Computed values

In experiments on CeIn3 (Pm-3m), the ordered moment is 0.6 μB (for Ce, neutron scattering). At the RPBE level, CeIn<sub>3</sub> (Pm-3m) shows a spin moment of Ce of 0.85 μB.
Experimentally, CeO2 (Fm-3m) has a band gap of 3.2 eV (fluorite, single crystal, UV-visible absorption). At the r²SCANh level, ceria (cerium(IV) oxide) (on the r2SCAN structure) shows a computed band gap of 3.09 eV.